Computed values

formula & space group & case & method & remark & result & measured \\
\hline
FrYSe2 & R-3m & - & HISS & - & Debye temperature from elastic constants 206.2 K & - \\
ScLaNa2SeS3 & Pm & - & GGA-PBEsol & doubtful & electron band mass 0.66 m_0 & - \\
AlGaInN3 & P3m1 & -1% uniaxial strain along [0001] & GGA-PBEsol & - & calculated smallest direct gap 0.877 eV & - \\
HgZnSSe & Pmm2 & - & HSE & - & calculated energy gap 1.06 eV & - \\
AlSc2LaN4 & Pmmm & - & SevenNet-0 (machine-learned potential) & - & V/N 12.4 Å³/atom & - \\
MgCd3S3Te & R3m & - & r²SCAN+rVV10 & - & electron band mass 0.18 m_0 & - \\
AgTa8 & I4/mmm & - & GGA-PBEsol & - & lowest zone-center optical phonon frequency (negative if imaginary) 82.59 cm⁻¹ & - \\
SnTaZrTe6 & P3m1 & - & rVV10 & without LO-TO splitting & highest optical phonon frequency at Γ 209 cm⁻¹ & - \\
ScI3 & R-3 & - & PET-OMat-S+D3(BJ) (machine-learned potential) & - & V/N 37.2 Å³/atom & - \\
LaYFe2Ge2Si4 & Amm2 & - & SevenNet-l3i5 (machine-learned potential) & without LO-TO splitting & highest optical phonon frequency at Γ 441 cm⁻¹ & - \\
Sc6N3S2O & C2/m & - & HSE & - & V/N 13.2 Å³/atom & - \\
D022 Ni3Ta & - & - & r²SCAN+SOC & - & V/N 12.0 Å³/atom & volume = 12.26 Å³/atom (diffraction) \\
Sr2TeBr2 & R-3m & - & rVV10 & - & mh* (harmonic average over directions) 0.669 m_0; shear modulus (VRH average) 10.42 GPa; Hill Young's modulus EH 26.77 GPa; single-crystal elastic constant C11 45.36 GPa; single-crystal elastic constant C12 13.98 GPa & - \\
ZnNiPdCa2 & Imm2 & -1.5% biaxial strain in the (001) plane & PET-OMat-S (machine-learned potential) & - & energy relative to the unstrained structure 2.491 meV atom⁻¹; average of the two in-plane principal stresses (tension taken as positive) -1.308 GPa & - \\
KCO2H & Cmcm & - & r²SCAN & - & ΔEf -1.40 eV atom⁻¹ & formation enthalpy = -679.7 kJ/mol (298.15 K, critically evaluated thermochemical data) \\
AlIn4P5 & I-4m2 & - & B3PW91 & - & calculated energy gap 2.12 eV & Al0.2In0.8P (P63mc): band gap = 1.8 eV (nanostructure, 300 K, broad cathodoluminescence peak assigned to the shell) \\